Simulation summary

Task: estimate the MACE-MPA-0 (machine-learned potential) result for Cr₂VNb₂N₅ (space group P1, No. 1) (Cm order).
Answer: volume 10 Å³ per atom

Task: estimate the B1WC result for wurtzite GaP (+4.5% shear strain between [1-100] and [0001]).
Answer: theoretical smallest direct gap 2.119 eV
Measurements on GaP (P63mc) find a band gap of 2.19 eV (nanostructure, film, 10 K, photoluminescence excitation).

Task: estimate the PET-OMat-S (machine-learned potential) result for ZnAlSbS (space group R3m, No. 160).
Answer: lowest optical phonon at the zone centre (negative if imaginary) 52.29 cm⁻¹

Task: estimate the SevenNet-0 (machine-learned potential) result for Ga3AlNP3 (space group Amm2).
Answer: shear modulus (Hill average) 30.46 GPa, Young's modulus (Hill average) 80.84 GPa, Poisson's ratio (Hill average) 0.327, Vickers hardness (empirical estimate) 4.599 GPa, longitudinal speed of sound in a polycrystal 5.516 km/s and transverse speed of sound in a polycrystal 2.796 km/s

Q: What does HSE06 give for YbCl₂ (space group Pnnm, No. 58)?
A: The bulk modulus is 24 GPa.

Q: What does r2SCAN give for NiSn₄ (space group P3₁21, No. 152)?
A: The bulk modulus is 66 GPa.

Task: estimate the r2SCAN result for Y₂IrPd₃ (space group R3̄m, No. 166) (at 12 GPa).
Answer: change in volume -6.592 %

Task: estimate the HSE06 result for Ti6Co5Ir (space group Immm) (+2% uniaxial strain along [010]).
Answer: net magnetic moment 0.5 μB per atom

Task: estimate the r²SCAN+rVV10 result for Y₂PtZn (space group P4/mmm, No. 123) (on the lattice of Y2NiZn).
Answer: theoretical band gap 0.0 eV

Q: What does RPA@r²SCAN give for MgLaNi₂Ga₂ (space group P3̄m1, No. 164)?
A: The formation energy is -0.5 eV per atom.

Q: What does LDA give for Mn₂CoMg (space group F4̄3m, No. 216) (remark: not the ground state; doubtful)?
A: The formation energy is 0.3 eV per atom.

Task: estimate the PBEsol result for Sc₅Co₄Sn (space group P4/mmm, No. 123).
Answer: lowest optical phonon at the zone centre (negative if imaginary) 51.70 cm⁻¹

Task: estimate the PBEsol result for Ba₂Al₃InO₈ (space group P3, No. 143).
Answer: theoretical band gap 2.9 eV

Task: estimate the LDA result for C₆Cl₄O₆Ru₂ (space group C2/m, No. 12) (at 2 GPa).
Answer: theoretical smallest direct gap 2.412 eV

Task: estimate the r2SCAN result for ZnSe (space group Fm-3m) (at 4 GPa).
Answer: volume 18 Å³ per atom
As measured, ZnSe (F-43m) at ambient pressure has a volume of 22.55 Å³/atom (diffraction).

Task: estimate the LDA result for Y₂Hf₂Rh₃ (space group R3̄m, No. 166) (remark: doubtful: it includes the strain energy of another functional's geometry).
Answer: formation energy -0.8 eV per atom